Q: What does r2SCAN meta-GGA give for CdCl2-type NiCl2 [R-3m]?
A: The maximum site-projected spin moment is 1.598 μB.
In experiments on NiCl2 (R-3m), the ordered moment is 2.11 μB (for Ni).

Q: What does r2SCAN meta-GGA give for As2 Fe1 Ni1 O8 [No. 7]?
A: The maximum site-projected spin moment is 4.070 μB.

Task: estimate the PW91 result for Cr1 N1 [No. 139] ((001) plane strained biaxially by +2.4%, remaining dimensions unchanged).
Answer: maximum site-projected spin moment 2.092 μB
Measurements on unstrained Cr1 N1 (NaCl type) find an ordered moment of 2.4 μB (for Cr, low temperature, neutron diffraction).

Task: estimate the r2SCAN meta-GGA result for Co2 Mn1 Ni3 O8 [No. 166].
Answer: maximum site-projected spin moment 3.010 μB

Q: What does LDA+U give for CdCl2-type NiI₂ [No. 166] (remark: not the ground state)?
A: The maximum site-projected spin moment is 1.409 μB.
In experiments on it, the ordered moment is 1.6 μB (for Ni, at 4.2 K).

Task: estimate the DFT (PBEsol) result for Fe1 Ni1 O2 [No. 12] (under uniaxial strain of -2.25% in the [010] direction).
Answer: maximum site-projected spin moment 3.285 μB, strain energy per atom 1.733 meV atom⁻¹ and σ (uniaxial, tension positive) -3.103 GPa

Q: What does DFT (PBEsol) give for Mn1 O1 [No. 166]?
A: The maximum site-projected spin moment is 3.977 μB.
In experiments on it, the ordered moment is 4.45 μB (AF rB1 (rhombohedrally distorted B1), for Mn).

Q: What does DFT (PBE) give for LaNiGeSi [Pnma]?
A: The maximum site-projected spin moment is 0.000 μB.

Task: estimate the r2SCAN meta-GGA result for Fe1 O6 Ru1 Sr2 [No. 139].
Answer: maximum site-projected spin moment 4.060 μB

Q: What does DFT (PBE) give for Co11 Ti1 Y1 [No. 44]?
A: The maximum site-projected spin moment is 1.640 μB.

Task: estimate the r2SCAN meta-GGA result for Mn3Ni4ZnO12 [Im-3].
Answer: maximum site-projected spin moment 3.760 μB

Q: What does DFT (PBE) give for Au1 Co6 Ge4 [No. 166]?
A: The maximum site-projected spin moment is 0.560 μB.